First-principles data

According to DFT-HSE06, CsBiS2 in R3m has a mean atomic volume of 31 Å³ per atom.
According to optPBE-vdW, Ge3N in Cmmm has a mean atomic volume of 36 Å³ per atom.
According to PET-OMAD-S (machine-learned potential), Tl3VO4 in Imm2 has a mean atomic volume of 19 Å³ per atom.
At the DFT-r2SCAN level, Mg2Hg3Zn2Te7 in R3m (-0.75% biaxial strain in the (10-10) plane) shows a mean atomic volume of 33 Å³ per atom.
According to MACE-MPA-0 (machine-learned potential), CuAl8 in I4/mmm (-1% biaxial strain in the (001) plane) has a mean atomic volume of 16 Å³ per atom.
At the DFT-PBEsol level, B2SbAs in Cm (ordering with Cm symmetry, 50% of pairs unlike) shows a mean atomic volume of 16 Å³ per atom.
At the DFT-PBEsol level, Mo2Co5Rh in Amm2 (+1% biaxial strain in the (010) plane) shows a mean atomic volume of 12 Å³ per atom.
Measurements on CaGe2O5 (P-1) at ambient pressure find a volume of 11.35 Å³/atom (diffraction). At the rigid-ion Morse (force field) level, CaGe2O5 in P-1 (pressurized to 6 GPa) shows a mean atomic volume of 11 Å³ per atom.
According to PET-OMat-S+D3(BJ) (machine-learned potential), Cu2ZnGeS3Te in P1 has a mean atomic volume of 20 Å³ per atom.
In the lab, C4H5BrClN3 (P-1) at ambient pressure shows a volume of 11.97 Å³/atom (158 K, diffraction). According to r2SCAN+rVV10, C4H5BrClN3 in P-1 (pressurized to 1.5 GPa) has a mean atomic volume of 11 Å³ per atom.
At the PET-OMat-S (machine-learned potential) level, Rh2NiCuAl6 in Amm2 shows a mean atomic volume of 14 Å³ per atom.
At the DFT-PBEsol level, In3N2P in Cmc21 shows a mean atomic volume of 18 Å³ per atom.
At the DFT-PBEsol level, CaFe4Sb12 in Im-3 (spins ferromagnetic) shows a mean atomic volume of 22 Å³ per atom.
According to DFT-PBEsol, Ag2InF5 in Cmcm ((010) biaxial strain, ε = +1%) has a mean atomic volume of 17 Å³ per atom.
In the lab, Ba2CaCu2Tl2O8 (I4/mmm) at ambient pressure shows a volume of 14.52 Å³/atom (diffraction). At the SG4 level, Ba2CaCu2Tl2O8 in I4/mmm (pressurized to 12 GPa) shows a mean atomic volume of 13 Å³ per atom.
According to GFN1-xTB (tight binding), In2AlP2As in P3m1 ((0001) biaxial strain, ε = +0.8%) has a mean atomic volume of 25 Å³ per atom.